Calculated properties

Formula; Space group; Case; Functional; Remark; Atomic volume [A^3/atom]; observed
monoclinic WMoS2Se2; Pm, no. 6; biaxially strained by +3% in the (001) plane; MACE-MPA-0+D3(BJ) (machine-learned potential); -; 19.7; -
PbSnO2; P4mm; -; rev-vdW-DF2; -; 19.0; -
orthorhombic GeSi2N4; Imma, no. 74; biaxially strained by +0.8% in the (001) plane; DFT-PBE; -; 9.1; -
cubic Au3Cu; Pm-3m, no. 221; -; SevenNet-0 (machine-learned potential); -; 16.6; volume = 17.07 Å³/atom (diffraction)
tetragonal PbSnTe2; P4/mmm, no. 123; uniaxially strained by +0.8% along [001]; vdW-DF-cx; -; 33.7; -
Na2LiF3; P-3m1; -2% biaxial strain in the (0001) plane; PET-OMAD-S (machine-learned potential); -; 10.7; -
zinc-blende HfC; F-43m; +1.2% uniaxial strain along [111]; SevenNet-l3i5+D3(BJ) (machine-learned potential); -; 15.8; -
Ge2Sc2Te5; R3m; at 1.5 GPa; rev-vdW-DF2; -; 27.6; -
Cu5Co4Ni; P4/mmm; -; DFT-PBEsol; -; 10.9; -
cubic TiRuTe; F-43m, no. 216; biaxially strained by +4.5% in the (111) plane; rSCAN; -; 19.8; -
trigonal ScGe2SbTe5; P3m1, no. 156; biaxially strained by -1% in the (0001) plane; rev-vdW-DF2; -; 28.8; -
RbAuC2N2; R-3; +0.8% biaxial strain in the (0001) plane; DFT-PBE; -; 27.6; unstrained RbAuC2N2 (C2/c): volume = 22.07 Å³/atom (diffraction)
monoclinic HfSSe; P2/m, no. 10; -; PET-OMat-S+D3(BJ) (machine-learned potential); -; 23.0; -
cubic TaNiSi; F-43m, no. 216; -; DFT (LDA); -; 14.4; -
Sr2HfSnO6; C2/m; -; DFT-PBEsol; -; 13.4; -
Sc3V3Tl2C2; P-4m2; +1% biaxial strain in the (110) plane; DFT-PBE; -; 16.4; -
MgZnO2; Cm; +0.75% biaxial strain in the (001) plane; DFT (LDA); -; 11.6; -
rhombohedral Ge3Si3N8; R3, no. 146; -; MACE-MPA-0 (machine-learned potential); -; 10.7; -
orthorhombic NbTiO4; Cmmm, no. 65; -; DFT-PBEsol; -; 11.0; -
hexagonal Mg2Ni; P6222; at 15 GPa; SevenNet-0 (machine-learned potential); -; 14.8; Mg2Ni (P6222) at ambient pressure: volume = 17.25 Å³/atom (diffraction)
trigonal Cu2GaAlO4; P-3m1, no. 164; biaxially strained by -1.2% in the (0001) plane; DFT-PBEsol; -; 10.2; -
orthorhombic MoAg; Cmmm, no. 65; -; vdW-DF2; doubtful: it relaxed to a cell whose proportions differ from the given one's by over 8%; 18.1; -
trigonal SiC (carborundum); P3m1, no. 156; at 1.5 GPa; GFN1-xTB (tight binding); -; 11.2; SiC (R3m) at ambient pressure: volume = 10.35 Å³/atom (diffraction)
monoclinic HfTaMoSi6; P2, no. 3; biaxially strained by +2.4% in the (100) plane; DFT-PBEsol; -; 15.0; -